DFT results

[r²SCAN] PtNi3Si4 (Pm, No. 6), (001)-plane biaxial strain: +0.75%: average volume per atom = 12.8 A^3/atom
[r²SCAN] CuLi2Sb (Fm-3m), on the lattice of NaLi2Sb: ⟨dNN⟩ = 2.952 angstrom, average distance from the Cu site to its 8 nearest neighbors = 2.952 angstrom
[GGA-PBE] Sr3Ti2SnO9 (P4/mmm, No. 123), +2.4% axial strain along [100] at fixed cross-section: average electron effective mass = 0.67 mₑ
[rigid-ion Morse (force field)] BaTiO3 (Amm2, No. 38), (001) plane strained biaxially by +3%, remaining dimensions unchanged (remark: doubtful): E_strain = 26.39 meV/atom, mean in-plane stress (negative in compression) = 10.22 GPa
[GGA-PBE] HfCoNiSi2 (F222, No. 22), chemically ordered, I-4m2: average volume per atom = 13.5 A^3/atom
[GGA-PBE] Zr2NiZnAl2 (C2/m), -3% biaxial strain in the (001) plane: average volume per atom = 16.4 A^3/atom
[GFN1-xTB (tight binding)] Ge3Si5 (Cm): lowest zone-center optical phonon frequency (negative if imaginary) = 69.02 cm^-1
[PBE+D3(BJ)] MoSSe (P3m1): average volume per atom = 18.4 A^3/atom
[GGA-PBE] SnI2, sheet: hole conductivity effective mass (directional harmonic mean) = 1.026 mₑ
[r2SCAN+D4] AgNO2 (Imm2, No. 44), +1.2% uniaxial deformation along [100]: average electron effective mass = 1.73 mₑ
[r²SCAN] KSrZrNbO6 (F-43m, No. 216) (remark: doubtful): hole conductivity effective mass (directional harmonic mean) = 1.409 mₑ
[PET-OMAD-S (machine-learned potential)] ordered Sc0.8Al0.2N (I4/mmm, No. 139): bulk modulus B0 = 199 GPa
[WC] EuFe2PAs (I4mm, No. 107) (remark: doubtful): density of states within about 0.2 eV of the Fermi energy = 0.843 states/eV per atom, near-EF spin polarization = 37.57 %
[GGA-PBEsol] ordered PbZr0.5Ti0.5O3 (Pmm2, No. 25), (001)-plane biaxial strain: -1.6%: average volume per atom = 13.6 A^3/atom
[revTPSS] fcc Ta: density of states within about 0.2 eV of the Fermi energy = 1.189 states/eV per atom, mean carrier speed at the Fermi energy = 5.698 10⁵ m/s
[GGA-PBEsol] CoSi (Pnma, No. 62): E_form = -0.62 eV per atom; vs experimental value: CoSi (FeSi type, P213): formation enthalpy -24 kcal/mol, or -0.52 eV/atom
[DFT-LDA] cubic perovskite PbSnO3: ρ_calc = 9.436 g/cm³, ⟨dNN⟩ = 2.186 angstrom, cell parameter a = 4.037 angstrom, average distance from the Pb site to its 12 nearest neighbors = 2.855 angstrom; vs experimental value: PbSnO3 (phase not stated): density 8.1 g/cm³
[DFT-LDA] diamond cubic Sn: average volume per atom = 33.7 A^3/atom; vs experimental value: volume 34.19 Å³/atom (diffraction)
[PET-OMAD-S (machine-learned potential)] Ge3N4 (P31c), -0.8% biaxial strain in the (0001) plane: E_strain = 1.752 meV/atom, mean in-plane stress (negative in compression) = -2.790 GPa
[GGA-PBE] V3PdHg8 (P4/mmm, No. 123), same cell size and shape as V3PdZn8 (remark: doubtful: the average over energy may be far from the value at the Fermi level itself, and can even change the other way): density of states within about 0.4 eV of the Fermi energy = 0.707 states/eV per atom
[r²SCAN] Cd5ZnS3Se3 (P3m1, No. 156), (0001)-plane biaxial strain: +0.5%: E_strain = 0.229 meV/atom, mean in-plane stress (negative in compression) = 0.423 GPa
[DFT-LDA] ordered Zr1.5Ti0.5O3Se (Pm, No. 6), under 6 GPa pressure: average volume per atom = 13.6 A^3/atom
[PET-OMat-S (machine-learned potential)] Co3Pd3In2Bi2 (Pmm2, No. 25): average volume per atom = 18.7 A^3/atom
[optB88-vdW] ordered Ta0.5Nb0.5Te2 (P-6m2, No. 187), (0001)-plane biaxial strain: +2%: density of states within about 0.2 eV of the Fermi energy = 1.008 states/eV per atom
[PBE+D3(BJ)] SnSSe (Cm, No. 8), (001)-plane biaxial strain: -1.6% (remark: doubtful): hole conductivity effective mass (directional harmonic mean) = 0.631 mₑ
[DFT-LDA] In2Al2SbAs3 (Pm): E_form = -0.26 eV per atom
[GGA-PBEsol] TiNiSi2 (Pmn21, No. 31): E_form = -0.63 eV per atom
[r²SCAN] YLaSb2Te2 (P4mm) (remark: doubtful: it includes the strain energy of another functional's geometry): E_form = -1.37 eV per atom
[SevenNet-l3i5 (machine-learned potential)] K (Fm-3m): energy relative to bcc = -4.73 meV/atom
[HSEsol] Ba2CaOsO6 (Fm-3m): net spin moment = 0.20 μ_B/atom
[GGA-PBE] Cd2ZnS3 (Imm2, No. 44), under 6 GPa pressure: average volume per atom = 22.0 A^3/atom
[PET-OMat-S (machine-learned potential)] YSc2Al3N6 (C2, No. 5): E_form = -1.41 eV per atom